Calculations on HfSe2 (space group R-3m) (under 1 GPa pressure) with HSE06+D3 yield a lattice parameter a of 3.717 Å, a unit-cell edge length c of 18.86 Å, a theoretical density of 7.425 g/cc, a mean nearest-neighbor separation of 2.653 Å, a minimum first-shell coordination distance d_min of Se of 2.653 Å and a first-shell Se bond distance (max.) of 2.653 Å. When HfSe2 (P-3m1) at ambient pressure is measured, the density is 7.46 g/cm³.

With DFT-r2SCAN, we obtain for Al2Sn2Se3S (space group Fmm2) (uniaxially strained by -3% along [010]) an average volume per atom of 25.5 A^3/atom.

With PBEsol on HSE06 bands + SOC, we obtain for HfSnS4 (space group P3m1) (biaxially strained by -0.75% in the (0001) plane) (remark: doubtful) a μ_h,⊥ (⊥ to strained plane, T = 300 K) of 1.303 cm2/V·s.

With GFN1-xTB (tight binding), we obtain for Bi3AsTe6 (space group R3m) a lowest zone-center optical phonon frequency (negative if imaginary) of -39.31 1/cm.

With DFT-r2SCAN, we obtain for ordered Sn0.6Ge0.2Si0.2 (space group R3m) (+3.6% [1-100]/[0001] shear strain) a theoretical energy gap of 0.00 eV.

Calculations on Ru2NiAl3 (space group P-3m1) (biaxially strained by +4.5% in the (0001) plane) with DFT-r2SCAN yield a relative change in the (0001) interplanar spacing of -2.051 %.

With DFT-PBEsol, we obtain for Ba2ZnF6 (space group P-3m1) a heat of formation of -3.36 eV/atom.

With DFT (LDA), we obtain for KScO2 (space group P63/mmc) a heat of formation of -3.12 eV/atom.

With MACE-MPA-0 (machine-learned potential), we obtain for ordered Sn1.5Si1.5Pb (space group Amm2) (under 2 GPa pressure) (remark: without LO-TO splitting) a highest phonon wavenumber at q = 0 (without LO–TO splitting) of 351 1/cm.

Calculations on W2IrRh (space group P4/mmm) with BEEF-vdW yield a lowest zone-center optical phonon frequency (negative if imaginary) of 110.1 1/cm.

With r2SCAN+SOC, we obtain for K3AuC4N4 (space group R3c) a theoretical smallest valence-to-conduction band gap at the same k-point of 4.714 eV.

With DFT-PBEsol, we obtain for β-Ge3N4 (space group P63/m) (-1% biaxial strain in the (10-10) plane) a lowest zone-center optical phonon frequency (negative if imaginary) of 105.1 1/cm, a mean clamped-ion dielectric constant of 5.133 and a long-wavelength refractive index n_∞ averaged over polarisation directions of 2.266. In experiments on unstrained Ge3N4 (Fd-3m), the refractive index is 2.4 (Brillouin scattering combined with laser ultrasonics).